Simulation summary

Compound & Space group & measured & Method & Result \\
\hline
rocksalt MnO & No. 225 & volume 10.98 Å³/atom (diffraction) & BEEF-vdW & volume 11 Å³ per atom \\
PtYSb & No. 216 & - & RPBE & energy of formation -1.2 eV per atom \\